Calculated properties

BaSnTeO₆ [P312, no. 149]; DFT (r2SCAN); formation energy -2.0 eV/atom
Li₄B₃C₅ [P6₃/mmc, no. 194]; DFT (r2SCAN); plasma energy in r2SCAN 3.41 eV; resistivity at 300 K of a square wire 8 nm wide in r2SCAN 42.0 μΩ cm; phonon-limited resistivity at 77 K by Ziman's formula in r2SCAN 0.22 μΩ cm; Drude lifetime of the electrons at 300 K in r2SCAN 45.0 fs; rise of the phonon-limited resistivity with temperature at 300 K 0.609 % per K; ratio of the highest to the lowest resistivity by direction in r2SCAN 1.37
Zr₂Al₅Si (10-2) [P2₁/m, no. 11]; DFT (r2SCAN); surface energy 1.6 J/m2
Sc10O6Se9 [C2/m]; r²SCAN+rVV10; formation energy -2.7 eV/atom
ThB12 [Fm-3m]; DFT (r2SCAN); formation energy -0.3 eV/atom
Li3Ta3OS2F12 [Cmcm]; r²SCANh; electronic permittivity 2.28; lowest optical vibration at Γ -12 cm⁻¹; highest vibration at Γ, with the longitudinal shift 908 cm⁻¹
CrRe₄N₃ (0001) [P-6m2, no. 187], NM calculation; DFT (r2SCAN); work function 5.8 eV
Ho2NiB10 [Pbam]; DFT (r2SCAN); density 6.56 g/cm³; energy above competing phases -12 meV/atom; states at Fermi level 0.15 per eV per atom
ZrSnSe3 [R-3]; r²SCAN+rVV10; net magnetic moment 0.0 μB/atom
MgGe₂Te₂ [P-3m1, no. 164]; r²SCAN+rVV10; formation energy -0.4 eV/atom
Na₄SrPd [Cmcm, no. 63]; DFT (r2SCAN); formation energy -0.2 eV/atom
MgMnV(BO₃)₂ [Pnn2, no. 34]; DFT (r2SCAN); energy above competing phases 50 meV/atom
CuIn₂Se₃Cl [Cm, no. 8]; HSE06+D3; volume 26 Å³/atom
MnFeNi₆ [P-6m2, no. 187]; phonons alone in PBEsol, with the spins held in order, at 300 K; phonon-limited mean free path of electrons at 300 K 29.4 nm; phonon-limited resistivity at 300 K 6.07 μΩ cm
NiPtS2 [I4122]; DFT (r2SCAN); density 7.64 g/cm³; energy above competing phases 36 meV/atom; states at Fermi level 0.09 per eV per atom
Y₇ScO₁₂ [R-3, no. 148], temperature: 300; Boltzmann equation in the hybrid HSE06; mean lattice thermal conductivity at 300 K by the Boltzmann equation in HSE06 12.34 W/(m K); lattice thermal conductivity in HSE06 at 300 K in the worst direction 11.1 W/(m K); ratio of the best direction's lattice thermal conductivity to the worst's at 300 K by the Boltzmann equation in HSE06 1.17; mean width of the phonons, as a share of their frequency, at 300 K by the Boltzmann equation in HSE06 1.46 %; share of the lattice thermal conductivity that is tunnelling between modes at 300 K by the Boltzmann equation in HSE06 4.17 %
CeHfSbO₆ [P-31c, no. 163]; hybrid DFT (HSE06) (remark: the magnetic order is undecided); net magnetic moment 0.1 μB/atom
Cs₄Rb₄Au₇Br [P-43m, no. 215]; G0W0 with the Wannier-Mott model (from r²SCAN) (remark: with the binding by the Wannier-Mott model); calculated optical gap by G0W0 and the Bethe-Salpeter equation 2.55 eV
inverse trirutile V₂WO₆; r²SCAN+U; density 6.61 g/cm³; energy above competing phases -35 meV/atom; vs experiment: density = 6560 kg/m³
Tl₃PbZrTe₄I [C2/c, no. 15]; r²SCAN+rVV10; net magnetic moment 0.0 μB/atom
IrBeB [Pnma, no. 62]; time-dependent r²SCAN; main peak of electron energy loss by TDDFT 26.2 eV
CrN₂ [P6₃/mmc, no. 194]; hybrid DFT (HSE06); calculated least direct gap 0.72 eV
rock-salt CrN [Fm-3m, no. 225]; DFT (r2SCAN); net magnetic moment 0.0 μB/atom
SiP [P-6c2, no. 188], carriers: electrons; hybrid DFT (HSE06); least vertical distance from the electrons' band to the next, near its edge, in HSE06, up to 5 eV 0.00 eV; limited density-of-states mass of the electrons in HSE06 1.49 mₑ
AlAsO₄ [P2/c, no. 13]; harmonic phonons in HSE06 (as a correction to r²SCAN's); mean phonon frequency by HSE06 498 cm⁻¹; zero-point energy by HSE06 92.7 meV per atom; lowest frequency by HSE06 among the waves that double the primitive cell (negative if imaginary) 150 cm⁻¹; top of the phonon spectrum by HSE06 905 cm⁻¹
Ba5Nb5O14 [P2/m]; DFT (r2SCAN); volume 14 Å³/atom
AlSb(BO₃)₂ (10-17) [R-3, no. 148]; r²SCAN+rVV10; surface energy 0.6 J/m2
MgFeO₂ [R-3m, no. 166], temperature: 300, grain: 20; Boltzmann equation in PET-OMat, on a structure that the potential relaxed and DFT didn't; mean lattice thermal conductivity in grains of 20 nm at 300 K by the Boltzmann equation in a learned potential 5.48 W/(m K)
RbCu₂I₃ [Cmcm, no. 63]; r²SCAN+rVV10; formation energy -0.7 eV/atom
CsAlSe2 [C2/c], (010) surface; DFT (r2SCAN); surface energy 0.1 J/m2
TlSn₂Br₅ [I4/mcm, no. 140], carriers: holes; hybrid DFT (HSE06); least vertical distance from the holes' band to the next, near its edge, in HSE06 0.05 eV
scrutinyite-type SnO₂, temperature: 300; DFT (r2SCAN); lattice thermal conductivity along c at 300 K by the Boltzmann equation in r2SCAN 31.28 W/(m K); vs experiment: SnO2 (P42/mnm): thermal conductivity = 98 W/(m K) (along c, 300 K)